Calculated properties

Compound  Space group  System  Method  Remark  Result  lab value
MgIn2HfO6  R3  Si substituting for In (site 1 of 2), 1 in 8  hybrid DFT (HSE06)  -  computed widest band gap in the vicinity of the Fermi level 3.909 eV; computed HOMO-LUMO gap 0.000 eV  -
Ca₂H₃Br  P3̄m1  neutral Br-site vacancy, 54-atom simulation cell  DFT (r2SCAN)  doubtful  computed widest band gap in the vicinity of the Fermi level 0.885 eV  -
wolframite-type magnesium molybdate  -  -  DSH  -  computed widest band gap in the vicinity of the Fermi level 5.211 eV; computed HOMO-LUMO gap 5.211 eV  MgMoO4 (C2/m): optical gap = 4.97 eV (the energy at which the edge's Urbach tails converge, from 100 to 500 K, by optical absorption, on a single crystal)
CdZn2S3  R3m  Ga substituting for Zn (site 1 of 2), 1 in 8  hybrid DFT (HSE06)  -  computed widest band gap in the vicinity of the Fermi level 1.895 eV; computed HOMO-LUMO gap 0.000 eV  -
α-cadmium diphosphide  -  Ni at the P position (site 2 of 2), substitution level 1/16  DFT (PBEsol)  doubtful  computed widest band gap in the vicinity of the Fermi level 0.263 eV  undoped CdP2 (P43212): band gap = 2.06 eV (single crystal, 300 K)
YInGeS₄  P2₁  Cl at the S position (site 1 of 4), substitution level 1/16  hybrid DFT (HSE06)  -  computed widest band gap in the vicinity of the Fermi level 1.097 eV; computed HOMO-LUMO gap 1.097 eV; cell spin magnetic moment 1 μ_B; highest spin moment of any atom 0.230 μ_B  -
sulfur(VI) oxide  P2₁/c  Se at the S position, substitution level 1/8  DD-RSH-CAM  -  computed widest band gap in the vicinity of the Fermi level 8.962 eV; computed HOMO-LUMO gap 8.962 eV  -
K₂BaMo₂O₈  R3̄m  neutral O-site vacancy (2-fold site), 26-atom simulation cell  hybrid DFT (HSE06)  doubtful  computed widest band gap in the vicinity of the Fermi level 2.920 eV  -
FrIBrCl  R3m  Te substituting for I, 1 in 8  PBE0  doubtful  computed widest band gap in the vicinity of the Fermi level 1.766 eV; computed HOMO-LUMO gap 1.766 eV  -
SnSb₂Te₄  R3̄m  Co at the Sb position, substitution level 1/8  HISS  -  computed widest band gap in the vicinity of the Fermi level 0.605 eV; computed HOMO-LUMO gap 0.605 eV  -
tetragonal perovskite lead(II) titanate  -  Mg at the Ti position, substitution level 1/8  DFT (PBEsol)  -  computed widest band gap in the vicinity of the Fermi level 1.868 eV; computed HOMO-LUMO gap 0.000 eV  -
TeAsCl  -  2D form  DFT (r2SCAN)  -  computed widest band gap in the vicinity of the Fermi level 2.037 eV; computed HOMO-LUMO gap 2.037 eV  -
Mg₃MoO₆  R3  neutral Mg-site vacancy (site 3 of 3), 70-atom simulation cell  hybrid DFT (HSE06)  -  computed widest band gap in the vicinity of the Fermi level 3.196 eV; computed HOMO-LUMO gap 0.243 eV; cell spin magnetic moment 2 μ_B; highest spin moment of any atom 0.326 μ_B  -
LiNbO3-type zinc metagermanate  -  Cd at the Zn position, substitution level 1/8  hybrid DFT (HSE06)  -  computed widest band gap in the vicinity of the Fermi level 3.563 eV; computed HOMO-LUMO gap 3.563 eV  -
Mg₂ScNbO₆  R3  -  hybrid DFT (HSE06)  -  computed widest band gap in the vicinity of the Fermi level 5.403 eV; computed HOMO-LUMO gap 5.403 eV  -
GaAl₅As₃Sb₃  P3m1  P at the As position (next to 1 Al and 3 Ga), substitution level 1/12  hybrid DFT (HSE06)  -  computed widest band gap in the vicinity of the Fermi level 0.704 eV; computed HOMO-LUMO gap 0.704 eV  -
rhombohedral lanthanum aluminium oxide  R3̄c  -  DFT (r2SCAN)  -  computed widest band gap in the vicinity of the Fermi level 4.397 eV; computed HOMO-LUMO gap 4.397 eV  band gap = 5.6 eV (single crystal, optical measurement)
Mg₇AuC₁₂  P1  dopant pair: middle  hybrid DFT (HSE06)  -  computed widest band gap in the vicinity of the Fermi level 0.928 eV; computed HOMO-LUMO gap 0.928 eV  -
Mg₂AgAlS₄  I4̄2m  Ca at the Mg position, substitution level 1/16  hybrid DFT (HSE06)  -  computed widest band gap in the vicinity of the Fermi level 3.487 eV; computed HOMO-LUMO gap 3.487 eV  -
Cs₃ZnH₅  I4/mcm  Au at the Zn position, substitution level 1/4  BEEF-vdW  -  computed widest band gap in the vicinity of the Fermi level 2.811 eV; computed HOMO-LUMO gap 0.000 eV  -
H₂MnP₂O₇  C2/c  -  DFT (r2SCAN)  -  computed widest band gap in the vicinity of the Fermi level 3.756 eV; computed HOMO-LUMO gap 3.756 eV  -
α-PbO2-type tin(IV) oxide  -  -  vdW-DF-cx  -  computed widest band gap in the vicinity of the Fermi level 1.175 eV; computed HOMO-LUMO gap 1.175 eV  SnO2 (Pbcn): band gap = 3.74 eV (film, optical transmission)
BaPbZr₂O₆  Cm  neutral Cu interstitial defect, 30-atom simulation cell  LDA+U  -  computed widest band gap in the vicinity of the Fermi level 2.003 eV; computed HOMO-LUMO gap 0.000 eV  -
silicon(IV) oxide  P1  -  evGW@r²SCAN  -  computed widest band gap in the vicinity of the Fermi level 10.05 eV; computed HOMO-LUMO gap 10.05 eV  SiO2 (phase not stated): band gap = 9.0 eV (300 K)